First-principles data

formula; space group; method; remark; magnetization M [μB per atom]; experiment
cesium hexafluorobismuthate; P3m1; PBE0; -; 0.00; -
CoFeO₇Sr₃; I4mm; r²SCAN; the magnetic order is undecided; 0.48; -
Cu₂Ni₃O₅; C2/c; r²SCAN; -; 0.00; -
Ni₅Sb; C2/m; r²SCAN; the magnetic order is undecided; 0.27; -
Cs₂F₆MgYb; Fm3̄m; PBE; -; 0.00; -
CuF₄Mn; C2/m; r²SCAN; -; 0.67; -
Ac₄Cu₃IrO₁₂; P2/m; r²SCAN; the magnetic order is undecided; 0.11; -
Hg2SiTe4; I-4; r²SCAN+rVV10; -; 0.00; -
CoGeU; Pnma; r²SCAN; the magnetic order is undecided; 0.38; saturation moment per atom 0.02333 μB (orthorhombic TiNiSi-type, 2 K, magnetization)
F₂MnO₅Ta₂; I4̄m2; r²SCAN+U; -; 0.00; -
CrCsO₂; Pnma; r²SCAN; -; 0.75; -
CsMnS₄V; I4̄; r²SCAN; -; 0.00; -
calcium hexafluoroplumbate; Fm3̄m; HSE06; -; 0.00; -
P₃RbZn₄; P4/mmm; r²SCAN+rVV10; -; 0.00; -
tellurobismuthite (bismuth(III) telluride); -; rev-vdW-DF2; -; 0.00; -
HgOs2O6; Fd-3m; r²SCAN; -; 0.00; -
AlKS₂; P4̄3m; r²SCAN; -; 0.00; -
BCsLi₂S₃; Pnma; r²SCAN; -; 0.00; -
Li4TlBr5; I4/m; r²SCAN+rVV10; -; 0.00; -
SrHfN2; P4/nmm; HSE06; -; 0.00; -
AgBiCu₂I₆; C2; r²SCAN+rVV10; -; 0.00; -
ErRh2Cd; Fm-3m; r²SCAN; 4f moments left out; 0.00; -
Co₂La₂O₅; Ima2; r²SCAN; -; 0.00; -
BaYFe3O7; P312; r²SCAN; -; 0.00; -